Calculations on rhombohedral MoS2 (+1.5% uniaxial strain along [11-20]) with SevenNet-0+D3(BJ) (machine-learned potential) (remark: without LO-TO splitting) yield a highest zone-center phonon frequency of 420 cm⁻¹. In the lab, unstrained MoS2 (P63/mmc) shows a highest zone-centre phonon of 470 cm⁻¹ (300 K, infrared reflectivity). Calculations on K2CaMgAs2 (P-4m2, no. 115) with DFT (r2SCAN) yield a formation energy of -0.9 eV per atom. With TPSS, we obtain for Sr3BAsO3 (P63/mmc, no. 194) (remark: doubtful: it includes the strain energy of another functional's geometry) a formation energy of -2.4 eV per atom. Calculations on YNi2Zn3 (P6/mmm, no. 191) with SOGGA yield a volume of 15 Å³ per atom. Calculations on ZrAuZnSn (Pmmm) with PET-OMat-S (machine-learned potential) yield a formation energy of -0.4 eV per atom. With DFT (PBEsol), we obtain for Cd2Sn2BiAs3 (C2, no. 5) (remark: without LO-TO splitting) a highest zone-center phonon frequency of 214 cm⁻¹. Calculations on MoAu3 (R-3m) (on the lattice of MoPd3) with DFT (r2SCAN) yield a density of states within about 0.2 eV of the Fermi level of 0.581 states/eV per atom and a mean Fermi velocity of 5.875 10⁵ m/s. With EAM (force field), we obtain for Ti5MoCo4 (P4/mmm, no. 123) an elastic constant C44 of 86.41 GPa, a Poisson's ratio (Hill average) of 0.350, a longitudinal speed of sound in a polycrystal of 5.496 km/s, a transverse speed of sound in a polycrystal of 2.642 km/s and an elastic Debye temperature of 360.7 K.